DFT results

| compound | symmetry | case | method | result | experimental value |
|---|---|---|---|---|---|
| Li2HgCl4 | I-42m, No. 121 | at 0.5 gigapascals | r2SCAN | volume per atom 23.9 A^3/atom | - |
| BaSnO3 (barium stannate) | Cmcm, No. 63 | - | GW (G₀W₀@PBEsol) | computed smallest direct gap 3.459 eV | BaSnO3 (cubic perovskite, Pm-3m): smallest direct gap = 3.1 eV (single crystal, optical transmission) |